Calculated properties

* monoclinic ThCN (space group #12), -2% (100) biaxial strain: DFT (PBEsol) energy relative to the unstrained cell 4.333 meV/atom, mean in-plane stress, positive in tension -2.139 GPa
* orthorhombic ordered Hf0.5Zr0.5Si (space group #26), strained +3.6% in shear between [001] and [010]: PET-OMAD-S (machine-learned potential) energy relative to the unstrained cell 6.533 meV/atom, shear stress 3.373 GPa
* tetragonal Al8Cu4Y (space group #139), uniaxial [110] strain of -3%: DFT (PBE) volume 15.2 Å³ per atom
* zinc-blende ZnTe: PET-OMat-S (machine-learned potential) volume 29.5 Å³ per atom; vs expt.: volume 28.08 Å³/atom (diffraction)
* orthorhombic CuAg2Co (space group #40), uniaxial [010] strain of +2%: DFT (PBEsol) volume 14.0 Å³ per atom
* triclinic ordered Sn0.25Ge0.25Si0.5O2 (space group #1), -2.4% (001) biaxial strain: PET-OMAD-S (machine-learned potential) volume 14.7 Å³ per atom
* tetragonal ordered Ge0.5Sn0.5S (space group #99), under 8 GPa: rev-vdW-DF2 volume 19.4 Å³ per atom
* orthorhombic AlIn2P2As (space group #44), uniaxial [010] strain of -3%: DFT (PBEsol) longest distance from As to its first shell of neighbours 2.614 Å, mean transverse strain 0.813 %
* Zr2CN (space group Pm): r2SCAN meta-GGA volume 12.6 Å³ per atom
* orthorhombic Sn2ZrCaSi2 (space group #44): PET-MAD-S 1.6 (machine-learned potential) (remark: doubtful: it relaxed to a cell whose proportions differ from the given one's by over 8%) formation energy -0.17 eV per atom
* La3NbO7 (space group Cmcm), -4.5% uniaxial strain along [100], other dimensions held: DFT (PBE) mean distance to the nearest neighbour 2.144 Å, shortest distance from La to its first shell of neighbours 2.316 Å, longest distance from La to its first shell of neighbours 2.654 Å
* tetragonal Zn2RbAsS (space group #119): mBJ+SOC electron effective mass 0.18 electron masses
* tetragonal Au (gold) (space group #139): r2SCAN meta-GGA volume 18.0 Å³ per atom; vs expt.: Au (Fm-3m): volume 16.88 Å³/atom (293 K, diffraction)
* cubic MnYS3 (space group #221): PET-OMat-S (machine-learned potential) bulk modulus 59 GPa
* GeTaCSn (space group P3m1), at 4 GPa: DFT (PBEsol) calculated band gap 0.00 eV
* monoclinic Co2IrRu (space group #12), uniaxial [010] strain of -1.6%: DFT (PBE) volume 12.5 Å³ per atom
* Hf3ZrO8 (space group Pmm2): DFT (PBE) (remark: doubtful) hole mass (harmonic mean over directions) 1.259 m_e
* NbSSe (space group P-3m1): HSE06 hybrid DFT calculated band gap 0.00 eV
* tetragonal SnZrBa2O6 (space group #123): DFT (PBEsol) electron effective mass 0.31 electron masses
* tetragonal ordered Hf0.5Zr0.5Se2 (space group #115): PET-OMat-S (machine-learned potential) formation energy -1.05 eV per atom
* monoclinic ordered In0.25Al0.75N (space group #8): PBE0@PBE calculated smallest direct gap 3.969 eV
* hexagonal ordered Sc0.5Al0.5BN2 (space group #187): rev-vdW-DF2 density 2.821 g/cm³, mean distance to the nearest neighbour 1.755 Å, lattice constant a 3.040 Å, lattice constant c 11.00 Å, mean distance from the Sc site to its 3 nearest neighbours 1.755 Å
* ScAlO3 (space group R3c): MACE-MPA-0+D3(BJ) (machine-learned potential) volume 9.8 Å³ per atom; vs expt.: ScAlO3 (Pnma): volume 9.30 Å³/atom (diffraction)
* trigonal ordered Ga0.5Al0.5As (space group #156): DFT (PBE) (remark: doubtful: it includes the strain energy of another functional's geometry) formation energy -0.40 eV per atom
* cubic FeSr2SeO6 (space group #225), keeping the Sr2FeSO6 lattice: DFT (PBEsol) (remark: doubtful) density of states within about 0.2 eV of the Fermi level 0.209 states/eV per atom, spin polarisation near the Fermi level -36.48 %
* B2 LaMg (space group Pm-3m): DFT (PBE) volume 31.1 Å³ per atom; vs expt.: volume 31.29 Å³/atom (diffraction)
* TiHf2TaO8 (space group Pmmm): DFT-LDA formation energy -3.55 eV per atom
* SnSe2, sheet: MACE-MPA-0 (machine-learned potential) mean in-plane Young's modulus of the sheet 49.50 N/m
* monoclinic InSc5N6 (space group #10), biaxially strained by +2.4% in the (001) plane, cell otherwise fixed: DFT (PBEsol) hole mass (harmonic mean over directions) 0.426 m_e, energy relative to the unstrained cell 19.84 meV/atom, mean in-plane stress, positive in tension 11.29 GPa
* trigonal ordered Hg0.5Zn0.5S0.5Se0.5 (space group #156), -1% (11-20) biaxial strain: vdW-DF-C09 (remark: doubtful: so small a gap may close between the k-points) calculated band gap 0.05 eV
* orthorhombic WVNa2O6 (space group #34): PBE+U largest spin moment on one atom 1.020 μB
* ScTaPd6 (space group P4/mmm), +4.5% uniaxial strain along [001]: CHGNet 0.3.0 (machine-learned potential) volume 16.0 Å³ per atom